Calculated properties

Within a learned potential, on a structure that the potential relaxed and DFT didn't, Mn4CuSn2Sb2 (P-6m2) is found to have an equilibrium volume V0 from ML force field relaxation only (no DFT relaxation) of 19.18 Å^3/atom, a ΔEf with both energy and relaxation from an ML potential instead of DFT of -0.054 eV per atom and a ΔE_MLIP vs. competing phases (MLIP-relaxed, not DFT-relaxed) of 48 meV per atom. In the lab, MnP (Pnma) shows a volume of 12.34 Å³/atom (diffraction). MnP (P213) (no spin) was studied in r²SCAN, where its average volume per atom equals 11.1 Å^3/atom. Within r²SCAN+rVV10, NbMnNi2Sb2 (P-4m2) is found to have a net spin moment of 0.88 Bohr magnetons per atom. Within r²SCAN+U, triclinic FeVO(PO4) (#2) is found to have a D_calc of 3.99 g/cm³.